DFT-PBEsol gives Si3GeSn2 (space group Imm2, #44) (uniaxial [001] strain of +1.6%) a volume per atom of 24.9 Å³ per atom.
WC predicts that Rb2NaSbI6 (space group P4/mmm, #123) has a volume per atom of 43.5 Å³ per atom.
DFT (r2SCAN) gives SnSiO4 (space group Imm2) (at 7.5 GPa) a volume per atom of 16.9 Å³ per atom.
MACE-MPA-0 (machine-learned potential) predicts that ideal β-cristobalite GeO2 (space group Fd-3m) (at 1.5 GPa) has a volume per atom of 21.1 Å³ per atom. In the lab, GeO2 (P42/mnm) at ambient pressure shows a volume of 9.20 Å³/atom (diffraction).
DFT (LDA) predicts that ordered InTe0.5Se0.5 (space group P6_3mc, #186) has a volume per atom of 30.7 Å³ per atom.
PET-MAD-S 1.6 (machine-learned potential) gives GaAlNP (space group R3m, #160) (6 GPa) a volume per atom of 14.7 Å³ per atom.
DFT-PBE predicts that LiAlS2 (space group P3m1, #156) has a volume per atom of 20.6 Å³ per atom.
WC predicts that wurtzite CdTe (space group P6_3mc, #186) (1.5 GPa) has a volume per atom of 33.3 Å³ per atom. Experiment gives CdTe (F-43m) at ambient pressure a volume of 34.01 Å³/atom (diffraction).
PET-MAD-S 1.6 (machine-learned potential) gives InGaMgO4 (space group R3m, #160) a volume per atom of 11.6 Å³ per atom.
MS2 gives WC-type TaN a volume per atom of 10.7 Å³ per atom. When TaN (P-6m2) is measured, the volume is 10.78 Å³/atom (diffraction).
PET-MAD-S 1.6 (machine-learned potential) predicts that W3GeSi5 (space group Fmm2, #42) (under biaxial strain of +1.5% in the (001) plane) has a volume per atom of 13.9 Å³ per atom.
PET-OMat-S (machine-learned potential) gives NiAs-type MoN (space group P63/mmc) a volume per atom of 10.0 Å³ per atom. When MoN (P63mc) is measured, the volume is 10.01 Å³/atom (diffraction).
PET-MAD-S 1.6 (machine-learned potential) predicts that Ta2O5 (space group Pmm2) (+1.5% uniaxial strain along [010]) has a volume per atom of 12.5 Å³ per atom. Experiment gives unstrained Ta2O5 (Pmmm) a volume of 12.73 Å³/atom (diffraction).
CHGNet 0.3.0 (machine-learned potential) gives FeO (space group P42/mmc) (remark: not the ground state) a volume per atom of 12.7 Å³ per atom. When FeO (R-3m) is measured, the volume is 10.04 Å³/atom (12 K, diffraction).
optB86b-vdW gives CdGeP2 (space group R3m, #160) a volume per atom of 23.6 Å³ per atom. In the lab, CdGeP2 (I-42d) shows a volume of 22.15 Å³/atom (diffraction).
DFT-PBE gives cubic Ni4N (under biaxial strain of +1% in the (110) plane) a volume per atom of 10.5 Å³ per atom.